Calculated properties

SnCdO3 (space group C2/m) by HSE06@PBE => computed energy gap 2.0 eV; vs experiment: SnCdO3 (perovskite): band gap = 3.0 eV
Ga2ScLaO6 (space group P4/mmm) by SevenNet-0 (machine-learned potential) => mean atomic volume 11 A^3/atom
SnGeSe2 (space group R-3m), +0.5% biaxial strain in the (0001) plane by PBEsol+SOC (remark: doubtful: the gap is so narrow that the bands may be crossed or inverted) => computed direct band gap 0.148 eV
SnGeS2Se2, 2D sheet, -1% uniaxial strain along a shortest lattice vector by WC => EA 5.5 eV
CdPbS2 (space group R-3m) by PET-MAD-S 1.6 (machine-learned potential) => formation energy from the elements -0.7 eV/atom
CrLuO3 (space group R-3c) by DFT-PBE => maximum spin magnetic moment on a single atom 2.626 μB; vs experiment: CrLuO3 (orthorhombic perovskite, Pnma): ordered moment = 2.5 μB (for Cr, neutron diffraction)
Si4GeC3 (space group P-43m), -3% biaxial strain in the (001) plane by vdW-DF-cx => density of states N(E) averaged over approximately EF ± 0.2 eV 0.127 states/eV per atom
alpha-cristobalite SiO2 (space group P41212), -1% uniaxial strain along [001] by DFT-PBE => average transverse strain -0.079 %
Hf2PbBaO6 (space group Pmm2) by DFT-PBEsol => effective mass of electrons 0.92 m₀
Hf2Ti3VN6 (space group Cm), +1.5% uniaxial strain along [001], other dimensions held by DFT-PBEsol => mean nearest-neighbor separation 2.089 Å, shortest bond length from Hf to its first coordination sphere 2.096 Å, first-shell Hf bond distance (max.) 2.248 Å
matlockite (PbFCl), -1% biaxial strain in the (100) plane by DFT (LDA) => strain energy 1.079 meV per atom, average in-plane normal stress (+ tensile, − compressive) -0.928 GPa
Ga2AlN2P (space group P3m1), -1.5% biaxial strain in the (0001) plane by DFT-PBE => density of states N(E) averaged over approximately EF ± 0.4 eV 0.079 states/eV per atom, strain energy 5.297 meV per atom, average in-plane normal stress (+ tensile, − compressive) -4.016 GPa
ordered Al0.4Sc0.6N (space group Immm) by DFT-PBE => hole effective mass (harmonic mean over directions) 0.414 m₀
CsCl-type HgCa (space group Pm-3m) by DFT (LDA) => density of states N(E) averaged over approximately EF ± 0.2 eV 0.564 states/eV per atom, avg. Fermi velocity vF 7.718 10⁵ m/s
ordered Ge0.25Sn0.75 (space group P2/m) by DFT (LDA) => ΘD (elastic) 220.8 K
Ni2AuCoSi4 (space group Pm), -2% biaxial strain in the (001) plane by GFN1-xTB (tight binding) (remark: doubtful: it relaxed to a cell whose proportions differ from the given one's by over 8%) => strain energy 4.345 meV per atom, average in-plane normal stress (+ tensile, − compressive) -2.458 GPa
ScLiF4 (space group R-3m), +4.5% shear strain between [0001] and [1-100] by DFT-PBEsol => strain energy 2.542 meV per atom, tangential stress 1.745 GPa
Sr2SiN2Cl2 (space group C2/m) by DFT (LDA) => mean atomic volume 21 A^3/atom
PtCo4Fe3 (space group I4/mmm) by DFT (LDA) => net magnetic moment μ 1.8 Bohr magnetons per atom
NiHgCl4, 2D sheet by r²SCAN+rVV10 => net magnetic moment μ 0.3 Bohr magnetons per atom
Mg3P2 (space group P-3m1) by PW91 => elastic constant C13 31.47 GPa, elastic constant C33 99.51 GPa, elastic constant C44 31.31 GPa, polycrystalline Poisson's ratio ν (Hill average) 0.299, longitudinal sound velocity vl (polycrystalline) 6.607 km/s, transverse elastic wave velocity in the polycrystal 3.535 km/s
NbTaGe (space group P3m1) by DFT-PBEsol => computed energy gap 0.0 eV
Sn3TiS5Se3 (space group P3m1) by PBE+D3(BJ) => cell length a 3.657 Å, cell parameter along the c axis 23.46 Å, density 4.897 g/cm^3, mean nearest-neighbor separation 2.576 Å, shortest bond length from Sn to its first coordination sphere 2.577 Å, first-shell Sn bond distance (max.) 2.677 Å
Al2FeRu (space group P4/mmm), at 4 GPa by DFT-PBE (remark: doubtful) => maximum spin magnetic moment on a single atom 0.813 μB
Ti2ZrPb3O9 (space group P4mm), +2.25% biaxial strain in the (001) plane by DFT-PBE => effective mass of electrons 0.92 m₀
WMgSr2O6 (space group I4/m) by PBE0@PBE => computed direct band gap 5.620 eV; vs experiment: optical gap = 3.6 eV (at room temperature, from the onset of optical absorption)
tetragonal TiPbO3, -0.8% uniaxial strain along [110] by optB88-vdW (remark: doubtful) => effective mass of electrons 0.80 m₀
In (space group Im-3m) by PET-OMAD-S (machine-learned potential) => elastic constant C11 37.71 GPa, elastic constant C12 40.67 GPa, elastic constant C44 13.10 GPa
ordered Hf0.75Zr0.25O2 (space group P1), +2.25% shear strain between [010] and [001] by mBJ (remark: doubtful: the differences between the cells may be largely numerical noise or rounding) => hole effective mass (harmonic mean over directions) 2.634 m₀
CoTiNi2Ge4 (space group Pm), +3% biaxial strain in the (100) plane by DFT-PBE => density of states N(E) averaged over approximately EF ± 0.2 eV 0.498 states/eV per atom, strain energy 4.583 meV per atom, average in-plane normal stress (+ tensile, − compressive) 1.760 GPa
ZrNb3O8 (space group Cmmm), +2.4% biaxial strain in the (010) plane by DFT-r2SCAN => first-shell Zr bond distance (max.) 2.229 Å, relative change in the (010) interplanar spacing -1.622 %
Ga3PAs2 (space group Imm2) by DFT-r2SCAN => frequency of the lowest Γ-point optical mode (negative values denote imaginary frequencies) 83.84 cm⁻¹